DFT results

compound  symmetry  method  remark  result  lab value
Al2VO4(PO4)  C2  HSE06  -  E_form -2.75 eV atom⁻¹  -
Li2AuP  Cmcm  r2SCAN  -  E_form -0.64 eV atom⁻¹  -
KNaLaNbO5  P4/nmm  r2SCAN  -  average volume per atom 15.4 Å³/atom  volume 15.55 Å³/atom (diffraction)
cotunnite-type tin dichloride  Pnma  r2SCAN+rVV10  -  average volume per atom 26.9 Å³/atom  volume 26.49 Å³/atom (diffraction)
Ca2Cl3F  P42/mcm  r2SCAN+rVV10  -  computed Eg 4.63 eV  -
NaTiF4  Cmmm  r2SCAN  the magnetic order is undecided  magnetization M 0.17 Bohr magnetons per atom  -
tetragonal LaBiOS2  -  HSE06+D3  -  computed Eg (direct) 1.18 eV; ρ 6.51 g/cm3; ΔE vs. competing phases 9 meV atom⁻¹  band gap 1.1 eV (layered BiS2-type, ceramic, 300 K, ultraviolet photoemission)
ThCl2F2  C2/m  r2SCAN+rVV10  -  modulus of rigidity (G) 15.5 GPa; modulus of elasticity 39.8 GPa  -